DFT results

InGaAl2P4 [Cm] by DFT (PBE) -> enthalpy of formation -0.5 eV atom⁻¹
Mn2ZnTe3 [P-3m1], Zn_Te (q = 0) defect (next to 6 Mn), supercell of 24 atoms by DFT (PBE) -> near-Fermi-level density of states (DOS, window half-width ≈ 0.4 eV) 0.492 states/eV per atom, spin polarization near the Fermi level -5.51 %, M_tot per cell 32.53 Bohr magnetons, maximum spin magnetic moment on a single atom 4.014 Bohr magnetons
CuSn4 [Ccce] by PET-OMat-S (machine-learned potential) (remark: without LO-TO splitting) -> highest optical phonon frequency at Γ 148 1/cm
HfZrTiN3 [P3m1] by DFT (PBEsol) -> lattice constant a 3.136 Å, c lattice constant 7.640 Å
MgCdZn2Te4 [Cm] by DFT (PBE) -> lowest zone-centre optic mode frequency (negative when imaginary) 35.22 1/cm
ScInAl2O6 [R3] by DFT (PBEsol) -> crystal density 4.998 g/cc, nearest-neighbor distance averaged over all atoms 1.928 Å, lattice constant a 5.060 Å, c lattice constant 13.92 Å, mean bond length at the Al site for 6-fold coordination 1.932 Å
GaAlSb2 [Pm], Va_Ga (q = 0) defect (site 2 of 3), supercell of 24 atoms by r2SCAN meta-GGA -> average outward displacement of the defect's nearest neighbors -0.180 Å, maximum host-atom displacement Δr_max 0.246 Å
Si-I, (001)-oriented surface, 9.6 Å layer with hydrogen surface passivation by DFT (PBE) -> E_vac − E_VBM 5.1 eV
GaVC2 [P63mc], (11-20)-oriented surface, 5.0 Å thick by DFT (PBEsol) -> calculated direct band gap 0.464 eV
θ-Al2O3 [C2/m] by r2SCAN meta-GGA -> lattice constant a 11.80 Å, unit-cell parameter b 2.909 Å, c lattice constant 5.619 Å [experimental value: a = 11.86, c = 5.63 Å (powder, X-ray diffraction, on the paper's own axes)]
CdMgZnO3 [P1] by DFT-LDA (remark: doubtful: it includes the strain energy of another functional's geometry) -> enthalpy of formation -1.9 eV atom⁻¹
NiAl [R-3m] by PBE+rVV10L -> near-Fermi-level density of states (DOS, window half-width ≈ 0.4 eV) 0.512 states/eV per atom
Ti2N2O [Cmc21], (010)-oriented surface, 6.0 Å thick by DFT-LDA -> calculated direct band gap 2.184 eV
In5GaAl2Sb8 [Imm2] by PET-MAD-S 1.6 (machine-learned potential) -> compression modulus 45 GPa
ZrTaWMoAl12 [Pmm2] by DFT (PBEsol) -> mean bond length at the Zr site for 12-fold coordination 2.846 Å
InGaNAs, (11-20) thin film, about 7 Å thick, orientation given in the ordered crystal's axes, with antimony in place of the outermost arsenic by DFT (PBEsol) -> E_vac − E_CBM 4.2 eV